{"formula": "ordered Si₀.₅Sn₀.₅", "sg": "P6₃mc, no. 186", "case": "(112̄0) surface, 4.2 Å film, hydrogen-capped", "xc": "DFT-LDA", "conduction band minimum below the vacuum level [eV]": 2.76}
{"formula": "YBi₃O₄Se₂", "sg": "Amm2, no. 38", "xc": "SevenNet-l3i5 (machine-learned potential)", "bulk modulus [GPa]": 73}
{"formula": "Ti₂CoIn", "sg": "C2/m, no. 12", "case": "(1 0 0) surface, 18.5 Å film", "xc": "GGA-PBEsol", "surface energy [J/m2]": 1.82}
{"formula": "Ga₂B₃P₅", "sg": "Cm, no. 8", "xc": "r²SCAN", "onset of the high-absorption region (α ≥ 10/μm) [eV]": 3.256, "reflectance (589 nm) [%]": 30.03, "refractive index n (λ = 589 nm)": 3.425, "Im(ñ) at 589 nm": 0.029, "refractive index n (λ = 193 nm)": 2.326, "Im(ñ) at 193 nm": 3.444}
{"formula": "mercury pyroantimonate pyrochlore", "case": "neutral antisite mercury on the antimony sublattice (HgSb), 44-atom cell", "xc": "GGA-PBEsol", "D(E) averaged from about 0.4 eV below to about 0.4 eV above E_F [states/eV per atom]": 0.347}
{"formula": "La2Ir2Cu", "sg": "Immm", "case": "(100) surface, 6.4 Å film", "xc": "BEEF-vdW", "remark": "doubtful: it includes the strain energy of another functional's geometry", "surface energy [J/m2]": 1.15}
{"formula": "In2GaAl3P6", "sg": "P3m1", "xc": "HSE", "computed largest energy gap near the Fermi level [eV]": 1.886, "computed ε(lowest unoccupied) − ε(highest occupied) [eV]": 1.886}
{"formula": "TaVO5", "sg": "P4/n", "experiment": "TaVO5 (Pnma): volume 16.19 Å³/atom (diffraction)", "xc": "SevenNet-0 (machine-learned potential)", "V/N [Å3/atom]": 13.8}
{"formula": "ordered ZnSe₀.₇₅Te₀.₂₅", "sg": "Pmm2, no. 25", "case": "iodine-for-tellurium substitution (ITe), 1 in 4", "xc": "PET-OMat-S+D3(BJ) (machine-learned potential)", "substitution energy [eV]": -0.09}
{"formula": "Ru2Al3", "sg": "I4/mmm", "xc": "SCAN+rVV10", "D(E) averaged from about 0.4 eV below to about 0.4 eV above E_F [states/eV per atom]": 0.280}
{"formula": "In₃BiSSeTe₄", "sg": "Cm, no. 8", "xc": "rVV10", "V/N [Å3/atom]": 30.5}
{"formula": "VNbO₄", "sg": "P4̄2₁m, no. 113", "case": "(1 0 0) surface, 4.7 Å film", "xc": "r²SCAN", "average distance from each atom to its closest neighbor [Å]": 1.863, "vertical distance between the film's topmost and bottommost nuclei [Å]": 4.430, "shortest interatomic contact [Å]": 1.822}
{"formula": "TaVPt₁₄", "sg": "P4/mmm, no. 123", "case": "neutral antisite vanadium on the platinum sublattice (site 1 of 5), 32-atom cell, from the pure elements", "xc": "SevenNet-l3i5 (machine-learned potential)", "formation enthalpy [eV]": -1.79}
{"formula": "Y₈AsP₃Te₄", "sg": "R3̄m, no. 166", "case": "lanthanum-for-yttrium substitution (LaY) (next to 1 As, 2 P and 3 Te), 1 in 16", "xc": "r²SCAN", "D(E) averaged from about 0.4 eV below to about 0.4 eV above E_F [states/eV per atom]": 0.351}
{"formula": "Ag2Cu3Al5", "sg": "Cm", "xc": "GGA-PBEsol", "formation energy [eV atom⁻¹]": -0.14}
{"formula": "Ba₂IrO₄", "sg": "I4/mmm, no. 139", "case": "(1 0 0) surface, 6.0 Å film", "xc": "HSE03", "work function [eV]": 3.52}
{"formula": "In5Te2SeS2", "sg": "C2/m", "case": "neutral Se-on-Te antisite, 30-atom cell", "xc": "GGA-PBEsol", "D(E) averaged from about 0.4 eV below to about 0.4 eV above E_F [states/eV per atom]": 0.425}
{"formula": "LiBa₃Nb₂O₉", "sg": "P3̄m1, no. 164", "case": "neutral vacancy on the oxygen sublattice (VO) (next to 2 Nb), 45-atom cell, from the pure elements", "xc": "HSE", "remark": "doubtful: it includes the strain energy of another functional's geometry", "formation enthalpy [eV]": -2.10}
{"formula": "RbMoTeO₆", "sg": "P312, no. 149", "xc": "r²SCAN", "D(E) averaged from about 0.2 eV below to about 0.2 eV above E_F [states/eV per atom]": 0.209}
{"formula": "YbPb", "sg": "P4/mmm, no. 123", "case": "(1 1 0) surface, 7.5 Å film", "xc": "r2SCAN+SOC", "remark": "doubtful: it includes the strain energy of another functional's geometry", "surface energy [J/m2]": 0.61}
{"formula": "VRu₃", "sg": "Pm3̄m, no. 221", "xc": "rMS-RPBEl", "D(E) averaged from about 0.2 eV below to about 0.2 eV above E_F [states/eV per atom]": 1.137, "average electron speed at the Fermi level [10⁵ m/s]": 4.482}
{"formula": "ScGaIn2N4", "sg": "Pm", "xc": "GGA-PBEsol", "V/N [Å3/atom]": 14.0}
{"formula": "HfTiGe₂O₈", "sg": "Cm, no. 8", "case": "fluorine-for-oxygen substitution (FO) (site 4 of 8), 1 in 24", "xc": "LDA+U", "net spin magnetic moment per cell [μ_B]": 1, "largest atomic spin magnetic moment [μ_B]": 0.882}
{"formula": "Sr₃InAlSi₂", "sg": "Imm2, no. 44", "case": "(0 1 0) surface, 7.2 Å film", "xc": "HSE12s", "remark": "doubtful: it includes the strain energy of another functional's geometry", "surface energy [J/m2]": 0.84}
{"formula": "AuAsO₄", "sg": "I4̄, no. 82", "xc": "HSEsol+SOC", "conduction-band effective mass [mₑ]": 1.97}
{"formula": "CrCoGe", "sg": "P63/mmc", "xc": "GGA-PBEsol", "D(E) averaged from about 0.4 eV below to about 0.4 eV above E_F [states/eV per atom]": 1.056, "degree of spin polarisation around E_F [%]": 26.86, "largest atomic spin magnetic moment [μ_B]": 1.644}
{"formula": "ErPd₂Si₂", "sg": "I4/mmm, no. 139", "experiment": "ordered moment 8.8 μB (for Er)", "xc": "GGA-PBEsol", "D(E) averaged from about 0.2 eV below to about 0.2 eV above E_F [states/eV per atom]": 1.573, "degree of spin polarisation around E_F [%]": -64.10, "largest atomic spin magnetic moment [μ_B]": 2.564}
{"formula": "NaLiBa2H6", "sg": "P4/mmm", "case": "neutral Ba-on-Li antisite, 40-atom cell", "xc": "DFT-LDA", "remark": "doubtful", "net spin magnetic moment per cell [μ_B]": 0.023, "largest atomic spin magnetic moment [μ_B]": 0.001}
{"formula": "Ti4MoC5", "sg": "R-3m", "xc": "OFR2", "D(E) averaged from about 0.4 eV below to about 0.4 eV above E_F [states/eV per atom]": 0.263}
{"formula": "Y₂AuZn₅", "sg": "P2₁/m, no. 11", "case": "neutral vacancy on the zinc sublattice (VZn) (5-fold site), 32-atom cell, from the pure elements", "xc": "r2SCAN+SOC", "remark": "doubtful: it includes the strain energy of another functional's geometry", "formation enthalpy [eV]": 1.26}
{"formula": "Ba3PbMg2F12", "sg": "Amm2", "xc": "HSE", "mixing enthalpy with respect to I4/mmm Ba₂MgF₆ and I4/mmm Pb₂MgF₆ [meV per atom]": -16.76}
{"formula": "Ba2MgAu", "case": "(110) film, about 8 Å thick (on the ordered crystal's own axes), with Ag for the outermost Au", "xc": "HSE", "computed energy gap [eV]": 0.00}